Q: What does DFT-PBE give for Lu<sub>5</sub>Sc<sub>3</sub>Te in No. 189?
A: The formation energy from the elements is -0.25 eV atom⁻¹.

Task: estimate the DFT-r2SCAN result for Hf<sub>3</sub>Ta<sub>5</sub>C<sub>5</sub> in No. 8.
Answer: average DOS within approximately ±0.4 eV of the Fermi level 0.375 states/eV per atom

Task: estimate the DFT-PBEsol result for a film with its surfaces parallel to the (10-10) planes of SnCu (approx. thickness 7 Å, Bi instead of the outermost Sn).
Answer: workfunction 4.48 eV

Task: estimate the DFT-PBE result for the (001) surface of MoTe2 in Pa-3 (13.5 Å film) (remark: doubtful: the cells may differ in a second way, such as a distortion that only some of them made, so their differences needn't come from the stated change).
Answer: average DOS within approximately ±0.2 eV of the Fermi level 0.658 states/eV per atom

Task: estimate the MACE-MPA-0+D3(BJ) (machine-learned potential) result for alumina in No. 60.
Answer: atomic volume 8.4 Å³/atom
In experiments on Al2O3 (R-3c), the volume is 8.47 Å³/atom (diffraction).

Task: estimate the DFT-PBEsol result for LiSr<sub>3</sub>SbO<sub>6</sub> in No. 167.
Answer: atomic volume 14.0 Å³/atom

Q: What does r2SCAN+D4 give for a two-dimensional crystal of Bi<sub>2</sub>Sb<sub>2</sub>Se<sub>3</sub>Te<sub>3</sub> in No. 12 (layer number N = 1) (remark: doubtful: it includes the strain energy of another functional's geometry)?
A: The formation energy from the elements is -0.22 eV atom⁻¹.

Q: What does r2SCAN+D3(BJ) give for a sheet of TiSn2S6 in C2/m (1 layer)?
A: The energy of cleavage is 0.31 J m-2.

Task: estimate the DFT-PBEsol result for a Mn<sub>2</sub>STe(11-20) slab in No. 160 (film thickness 4.2 Å).
Answer: maximum spin magnetic moment on a single atom 4.746 Bohr magnetons

Task: estimate the TPSS result for N substituting for O (next to 2 Sn) in Ba3Ti2SnO9 in Cmm2 (5.56% N).
Answer: net μ<sub>spin</sub> per cell 1 Bohr magnetons and maximum spin magnetic moment on a single atom 0.547 Bohr magnetons

Task: estimate the MACE-MPA-0 (machine-learned potential) result for a ZrSnTe(100) slab in No. 129 (film thickness 4.1 Å).
Answer: surface formation energy 0.51 J m-2

Q: What does DFT-r2SCAN give for a neutral missing titanium atom (VTi) in YTiGe in No. 129 (24-site supercell)?
A: The average outward relaxation of the first-neighbor shell around the defect is -0.027 angstrom and the maximum host-atom displacement is 0.106 angstrom.

Task: estimate the DFT-PBE result for Hf<sub>3</sub>Zr<sub>3</sub>N<sub>4</sub> in No. 8.
Answer: average DOS within approximately ±0.4 eV of the Fermi level 0.581 states/eV per atom

Q: What does DFT (LDA) give for the (11-20) surface of NaYAsBr in R3m (16.5 Å film)?
A: The electron affinity (EA) is 2.96 eV.

Task: estimate the PW91 result for a neutral missing zinc atom (VZn) in a sheet of zinc indium sulfide (28-site supercell) (remark: doubtful: the moment doesn't fit the electron count, so bands are partly filled on this k-mesh).
Answer: net μ<sub>spin</sub> per cell 2.124 Bohr magnetons and maximum spin magnetic moment on a single atom 0.650 Bohr magnetons

Task: estimate the WC result for a two-dimensional crystal of GST124 (remark: doubtful).
Answer: ionization potential 4.58 eV